Calculations on open-framework Si (Si24) (ε_biax = -0.5% in the (010) plane) with GFN1-xTB (tight binding) yield a volume of 23.6 Å³/atom. Experiment gives unstrained Si (Fd-3m) a volume of 20.02 Å³/atom (300 K, diffraction).
With GGA-PBEsol, we obtain for In2 Pd1 in Fm-3m, no. 225 an elastic constant C44 of 28.93 GPa, a Poisson's ratio (Hill average) of 0.363, a longitudinal speed of sound in a polycrystal of 3.839 km/s, a transverse speed of sound in a polycrystal of 1.778 km/s and an elastic Debye temperature of 214.7 K.
Calculations on Re3 Ti5 in P4/mmm, no. 123 with PET-MAD-S 1.6 (machine-learned potential) yield a bulk modulus of 151 GPa.
With rVV10, we obtain for Ga8 Se7 Te1 in P3m1, no. 156 (-0.75% strain applied along the [11-20] axis) (remark: without LO-TO splitting) a highest zone-center phonon of 285 cm-1.
Calculations on TaZrN2 in P-62m with r²SCAN yield a formation energy of -1.37 eV/atom.
Calculations on C5 Ta1 Ti4 in I4/m, no. 87 with LDA (remark: doubtful: it includes the strain energy of another functional's geometry) yield a formation energy of -0.90 eV/atom.
Calculations on Na2 Pd1 S2 in Cmc2_1, no. 36 with GGA-PBEsol yield a static dielectric constant of 12.0.
With PET-OMat-S (machine-learned potential), we obtain for Al9 Ta1 Ti2 in Fmmm, no. 69 a shear modulus (Hill average) of 84.48 GPa, a Young's modulus (Hill average) of 202.9 GPa, a Poisson's ratio (Hill average) of 0.201, a longitudinal speed of sound in a polycrystal of 7.060 km/s, a transverse speed of sound in a polycrystal of 4.320 km/s and an elastic Debye temperature of 564.9 K.
With MS-B86bl, we obtain for Cu2 In1 in Cmcm, no. 63 (at 4 GPa) a volume of 14.3 Å³/atom.
Calculations on B1 Cu1 S1 Se1 in Cc, no. 9 with PBEsol+U yield a hole mass (harmonic mean over directions) of 0.324 m_e, a shear modulus (Hill average) of 55.58 GPa, a Young's modulus (Hill average) of 142.1 GPa, a Poisson's ratio (Hill average) of 0.279 and a longitudinal speed of sound in a polycrystal of 6.007 km/s.
With HSE, we obtain for Ag2 Ba2 S5 Se1 Y2 in Cm, no. 8 a theoretical smallest direct gap of 2.022 eV.
With r²SCAN, we obtain for Al3 Ga1 S6 in P1, no. 1 a mean electronic relative permittivity of 4.727 and a long-wavelength refractive index (mean over directions) of 2.174.